Calculated properties

When a Cs_Ba center in cubic barium hexaboride in Pm-3m, #221 (site fraction 1/4) is calculated with TPSS (remark: doubtful), the net μ_spin per cell is 0.334 μB and the highest spin moment of any atom is 0.006 μB.
We ran PBEsol on a Cd_Mn⁰ center in monoclinic MnCdSe2 in C2/m, #12 (32-atom supercell, elemental reference states) and found that its defect formation energy is -0.13 eV.
When Hf2SnS6 in C2/m is calculated with PBE+D3(BJ), the volume per atom is 22.1 Å^3/atom.
Measurements on Au (fcc, Fm-3m) find a work function of 5.37 eV ((110) face). We ran PBE on the body-centered cubic gold(110) surface (7.0 Å thin film) and found that its workfunction is 5.25 eV.
We ran HSEsol on C substituting for N (site 2 of 2) in ScAl5N6 in C2/m (1 in 18) and found that its calculated widest band gap in the vicinity of the Fermi level is 2.746 eV, its calculated occupied-unoccupied gap is 0.000 eV and its highest spin moment of any atom is 0.279 μB.
We ran PBE on the tetragonal Mn2BaP2(101) surface in I4/mmm, #139 (3.6 Å thin film) (remark: doubtful: it includes the strain energy of another functional's geometry) and found that its surface energy σ is 1.05 J/m2.
We ran LDA on monoclinic WNb3S5Te3 in Cm, #8 (remark: doubtful: it includes the strain energy of another functional's geometry) and found that its mixing enthalpy with respect to Cm W4S5Te3 and Cm Nb4S5Te3 is 3.435 meV/atom.
Experiment gives bulk MgSiP2 (chalcopyrite, I-42d) a band gap of 2.34 eV (UV-vis-NIR transmittance). When the orthorhombic magnesium silicon phosphide(010) surface in Pna2_1, #33 (8.1 Å thin film) is calculated with PBEsol, the calculated bandgap energy is 1.55 eV.
In experiments on AlN (wurtzite, P63mc), the electron affinity is 1.9 eV (298 K). We ran r2SCAN on the aluminum nitride(10-10) surface (8.1 Å thin film) and found that its CBM depth below vacuum is 2.73 eV.
We ran HSE06@PBE on alpha-lithium aluminate and found that its calculated minimum vertical band gap is 8.423 eV.
When a two-dimensional (2D) nanosheet of rhombohedral CrVCl6 in R3, #146 (1-layer) is calculated with rev-vdW-DF2, the formation enthalpy is -1.28 eV atom⁻¹.
We ran PBEsol on a two-dimensional (2D) nanosheet of ordered GeTe0.25S0.75Se and found that its N(E) within ~0.4 eV of EF is 0.298 states/eV per atom.
We ran PBE on a thin (111)-oriented layer of nickel disilicide (approx. thickness 12 Å, Cu instead of the outermost Si) and found that its workfunction is 4.16 eV.
When La4N3H3 in P2/m is calculated with revPBE (remark: doubtful: it includes the strain energy of another functional's geometry), the formation enthalpy is -0.90 eV atom⁻¹.
When the rutile germanium dioxide(001) surface in P4_2/mnm, #136 (5.8 Å thin film) is calculated with PBEsol, the avg. NN distance rNN is 1.799 Å, the slab thickness between the outermost nuclei is 5.740 Å and the smallest interatomic separation is 1.798 Å.
When the orthorhombic ordered InTe0.5S0.5(100) surface in Pmn2_1, #31 (4.2 Å thin film) is calculated with PBEsol, the CBM depth below vacuum is 4.39 eV.
We ran r2SCAN on the (111) surface of AuCu3-type YSn3 in Pm-3m (10.7 Å film) (remark: doubtful) and found that its N(E) within ~0.2 eV of EF is 0.470 states/eV per atom.
When Cd substituting for Al (next to 6 Al and 6 V) in TiV3Al2C2 in P3m1 (1 in 8) is calculated with PBEsol, the N(E) within ~0.4 eV of EF is 0.502 states/eV per atom.
In the lab, VC (Fm-3m) shows a = 4.182 Å (293 K) and a density of 5.71 g/cm³ (cubic, theoretical (fully dense)). When rock-salt vanadium carbide in Fm-3m, #225 is calculated with PBEsol, the a-axis lattice constant is 4.119 Å, the mass density is 5.981 g/cm^3, the avg. NN distance rNN is 2.060 Å and the smallest interatomic separation is 2.060 Å.
We ran LAK on rhombohedral ordered TiAl0.5Ga0.5O3 in R3, #146 and found that its net spin moment is 0.20 Bohr magnetons per atom.
We ran PBE on TiNbSi4 in F222 and found that its N(E) within ~0.4 eV of EF is 0.280 states/eV per atom.
When platinum is calculated with LDA (VWN) (remark: doubtful), the N(E) within ~0.4 eV of EF is 1.565 states/eV per atom.
When the orthorhombic titanium orthosilicate(100) surface in Cmmm, #65 (9.4 Å thin film) is calculated with PBE, the surface energy σ is 0.70 J/m2.
We ran LAK on cubic technetium in Fm-3m, #225 and found that its N(E) within ~0.4 eV of EF is 0.967 states/eV per atom.
We ran PBE+D3(BJ) on the cubic PbGe(110) surface in F-43m, #216 (11.4 Å thin film) and found that its workfunction is 4.31 eV.
We ran MACE-MPA-0 (machine-learned potential) on MgCdTe2 in I-42d and found that its stiffness matrix element C44 is 17.30 GPa, its Poisson's ratio from the Hill-averaged bulk and shear moduli is 0.338, its longitudinal sound velocity vl (polycrystalline) is 3.260 km/s, its speed of sound (shear waves, polycrystal) is 1.613 km/s and its Debye temperature ΘD from the average sound velocity is 163.8 K.
When the rhombohedral GeSnPCl(11-20) surface in R3m, #160 (3.9 Å thin film) is calculated with PET-OMAD-S (machine-learned potential), the surface energy σ is 0.33 J/m2.
We ran PBEsol on the (010) surface of Ga5As4Sb in Cm (6.1 Å film) and found that its avg. NN distance rNN is 2.463 Å, its slab thickness between the outermost nuclei is 4.837 Å and its smallest interatomic separation is 2.423 Å.
We ran PBEsol on the tetragonal AlMnY(100) surface in P4/nmm, #129 (8.4 Å thin film) and found that its avg. NN distance rNN is 2.550 Å, its slab thickness between the outermost nuclei is 6.491 Å and its smallest interatomic separation is 2.399 Å.
When bulk WO3 (P21/c) is measured, the smallest direct gap is 3.5 eV (direct optical gap, photoelectrochemical). When the h-tungsten trioxide(11-20) surface in P6/mmm, #191 (8.6 Å thin film) is calculated with HSEsol, the calculated minimum vertical band gap is 1.788 eV.
We ran PBE+D3 on the (11-20) surface of hexagonal Li3P in P63/mmc (10.6 Å film) and found that its CBM depth below vacuum is 3.30 eV.
When Cd4Hg4Te3SSe4 in R3m is calculated with Stillinger-Weber (force field), the stiffness matrix element C44 is 19.41 GPa, the frequency of the highest optical mode at Γ in the computed cell is 328.6 1/cm and the mixing enthalpy with respect to R3m CdHgSSe and R3m CdHgTeSe is 6.368 meV/atom.